Computed values

At the SCAN level, BeCdHgS3 (P3m1) shows a calculated electronic band gap of 1.2 eV. According to SCAN+rVV10, MoNi4 (I4/m) (+1.5% uniaxial strain along [110]) has a calculated electronic band gap of 0.0 eV. As measured, unstrained MoNi4 (I4/m) has a band gap of 0 eV (metallic, no gap). At the LAK level, K4Au2PBi (Amm2) (-2% uniaxial strain along [100]) shows a calculated electronic band gap of 1.3 eV. According to HSE06 hybrid DFT, Mo4Ti3 (I4/mmm) has a calculated electronic band gap of 0.0 eV. According to HISS, AsAu3Ba6Sb2 (C2/m) (C2/m order) has a calculated electronic band gap of 1.1 eV. At the rSCAN level, Ag3SbSn2 (P4/mmm) (on the lattice of Cu3Sn2Sb) shows a calculated electronic band gap of 0.0 eV. At the HSE06 hybrid DFT level, BaBrSe (Immm) shows a calculated electronic band gap of 2.7 eV. At the WC level, B19 MoRh (-2.4% uniaxial strain along [100]) shows a calculated electronic band gap of 0.0 eV. In experiments on unstrained MoRh (phase not stated), the band gap is 0 eV (a metal, no gap). According to PBEsol+DMFT, Fe5Pd6Ge (Immm) has a calculated electronic band gap of 0.0 eV. According to HSE06+D3(BJ), C8H10N2O6 (P1) has a calculated electronic band gap of 4.4 eV. According to GW (G0W0 from r2SCAN), ruthenium tetraoxide (RuO4) (C2/c) (at 6 GPa) has a calculated electronic band gap of 4.0 eV. At the BLYP level, Hf5Te4 (I4/m) shows a calculated electronic band gap of 0.0 eV.